[r²SCAN+U] Mn2Ti3Sn(PO4)6 [R3]: incompressibility = 138 GPa
[r2SCAN meta-GGA] Y3AgZn2 [P4/mmm]: incompressibility = 67 GPa
[r2SCAN meta-GGA] LaP7 [P21/c]: incompressibility = 60 GPa
[r2SCAN meta-GGA] Mg2HfTi [R3m]: incompressibility = 68 GPa
[r2SCAN meta-GGA] TaNiPd2 [I4/mmm]: incompressibility = 235 GPa
[r2SCAN meta-GGA] Ca3Pt2Ge4 [C2/m]: incompressibility = 71 GPa
[r2SCAN meta-GGA] Mg2Zn2Al3 [C2/m]: incompressibility = 68 GPa
[r2SCAN meta-GGA] LaRh2SnP [P4/nmm]: incompressibility = 142 GPa
[r2SCAN meta-GGA] Pt4Cu5Ge [P-1]: incompressibility = 202 GPa
[r2SCAN meta-GGA] Fe2CoPt5 [Pbam]: incompressibility = 236 GPa
[r2SCAN meta-GGA] ordered Zr0.5Ti0.5Ga [P4/mmm]: incompressibility = 113 GPa
[r2SCAN meta-GGA] La8CuSn2 [C2/m]: incompressibility = 35 GPa
[r2SCAN meta-GGA] ThPd2Si2 [I4/mmm]: incompressibility = 155 GPa
[r2SCAN meta-GGA] GdCOB [Cm]: incompressibility = 108 GPa
[r2SCAN meta-GGA] Ir2AgSn4 [R-3m]: incompressibility = 100 GPa
[r2SCAN meta-GGA] LaMgSi2 [I41/amd]: incompressibility = 75 GPa
[r2SCAN meta-GGA] BiCuO3 [P21/c]: incompressibility = 47 GPa
[r2SCAN meta-GGA] Ba4Ir2O9 [P-3m1]: incompressibility = 93 GPa
[r2SCAN meta-GGA] barium zinc fluoride [Pnma]: incompressibility = 59 GPa
[r2SCAN meta-GGA] La2Rh4SnSb3 [P-4m2]: incompressibility = 123 GPa
[r2SCAN meta-GGA] HfTa2Fe3 [P4/mmm]: incompressibility = 187 GPa
[r2SCAN meta-GGA] iridium monoboride [Cmcm]: incompressibility = 215 GPa
[r2SCAN meta-GGA] BiAl2SbO8 [Cmmm]: incompressibility = 211 GPa
[r2SCAN meta-GGA] Ag3IrF7 [Cm]: incompressibility = 43 GPa
[r2SCAN meta-GGA] MgPt2Al [P4/mmm]: incompressibility = 160 GPa
[r2SCAN meta-GGA] Ba2AuGe [Cmcm]: incompressibility = 26 GPa
[r2SCAN meta-GGA] Y2NiPt4Al3 [P-4m2]: incompressibility = 145 GPa
[r²SCAN+U] vanadium dioxide [I4/m]: incompressibility = 148 GPa; vs observed: VO2 (monoclinic M1, P21/c): bulk modulus = 194 GPa (single crystal, 300 K, single-crystal XRD equation of state)
[r2SCAN meta-GGA] TiNb3Sn2B2 [P3m1]: incompressibility = 152 GPa
[r²SCAN+rVV10] C9H25NOPbSi2 [P-1]: incompressibility = 9 GPa
[r²SCAN+rVV10] Sr2LaYS4 [P2/m]: incompressibility = 73 GPa
[r2SCAN meta-GGA] BaSr2Zn4 [Immm]: incompressibility = 28 GPa